{"compound": "F on O's site in amorphous In-Ga-Zn oxide (In:Ga:Zn = 1:3:6)", "system": "at an O site originally bonded to Ga at 1.87 Å, Ga at 1.95 Å, Zn at 1.99 Å, Zn at 2.33 Å, Fermi level at the conduction band minimum, against ½F2 and ½O2", "method": "r2SCAN meta-GGA", "remark": "a learned potential made the glass; not checked against measurements; one site in one model", "energy required to form the defect in charge state +1 [eV]": -0.52}
{"compound": "anatase-type TiO2 with Si occupying 1 of the Ti sites in 8 formula units", "system": "under stress-free conditions", "method": "HSE06 on r2SCAN+rVV10 geometries", "remark": "the same calculation in r2SCAN+rVV10 missed its lab check; these methods wrongly put other TiO2 phases below rutile", "energy with the rutile phase taken as zero [meV per formula unit]": -78.4}
{"compound": "gas-phase protolysis Ir(MeCp)(chd) + HCOOH → Ir(HCOO)(chd) + MeCpH", "system": "MeCpH: 1-methylcyclopentadiene, chd: 1,3-cyclohexadiene", "method": "transition-state theory with Eckart tunneling on PBE0-D3(BJ)//ωB97X-D3(BJ)", "remark": "the same calculation in ωB97M-V missed its lab check on rates", "log10 of the high-pressure-limit rate constant (cm³ molecule⁻¹ s⁻¹) at 100 °C": -33.0, "log10 of the high-pressure-limit rate constant (cm³ molecule⁻¹ s⁻¹) at 200 °C": -29.2, "log10 of the high-pressure-limit rate constant (cm³ molecule⁻¹ s⁻¹) at 300 °C": -26.7, "log10 of the high-pressure-limit rate constant (cm³ molecule⁻¹ s⁻¹) at 400 °C": -24.9}
{"compound": "Hg4Pt", "space_group": "Im-3m", "observed": "a = 6.2 Å (diffraction)", "method": "r2SCAN meta-GGA", "a-axis lattice constant [Å]": 6.285}
{"compound": "amorphous Al2O3 film surface with an areal OH density of 7.2/nm²", "system": "reaction C2H2N3* + H2 → triazole + H* at a full inhibitor layer of 1,2,4-triazole (bound by triazole + OH* → C2H2N3* + H2O; 2.7 per nm²), 1.11 nm² periodic slab, gas held at 10 Pa", "method": "transition-state theory on ωB97M-V//r2SCAN+rVV10", "remark": "r2SCAN+rVV10 missed its lab check on layers' densities and losses; one patch of a glass that a learned potential made; the slab has a lower form", "Arrhenius activation energy for reaction from the adsorbed state (250 °C) [eV]": 2.84, "log10(k/s⁻¹) from the adsorbed state at 250 °C": -15.5, "base-10 logarithm of the reverse rate coefficient in s⁻¹ at 250 °C": 6.2, "Arrhenius activation energy for desorption of the gaseous product at 250 °C [eV]": 0.81, "log10[k_des(product) (s⁻¹)] at 250 °C": 10.4, "log10 γ (γ = reaction probability per collision) at 250 °C": -29.7}
{"compound": "tBuCOOH adsorbed on dried amorphous SiO2, with strained, exposed Si and 1.4 free OH per nm²", "system": "coverage 0.69 per nm², intact", "method": "ωB97M-V//r2SCAN+rVV10", "remark": "the same calculation in r2SCAN+rVV10 missed its lab check; one small patch, and a learned potential made the glass; the surface is metastable, as it has a lower form; at best metastable, as a reacted form is lower in r2SCAN+rVV10", "E_slab+ads − E_slab − E_ads,free [eV]": -1.66}
{"compound": "wurtzite GaN with Mg on 16.7% of the cation sites and Zr on 16.7% of the cation sites", "system": "(0001) film at 0% biaxial strain, one quasi-random Ga32Mg8Zr8N48 cell", "method": "r2SCAN+rVV10", "volume per cation [Å3]": 24.36, "ratio of the c to the a lattice parameter": 1.585, "mean wurtzite u value": 0.3843, "average in-plane normal stress, (σ1 + σ2)/2, tension positive [GPa]": 0.0}
{"compound": "gaseous GaH2(NiPr2)", "system": "name: (diisopropylamido)dihydridogallium", "method": "B2GP-PLYP-D3(BJ)//ωB97X-D3(BJ)", "remark": "not checked against measurements", "adiabatic ionization energy [eV]": 7.43}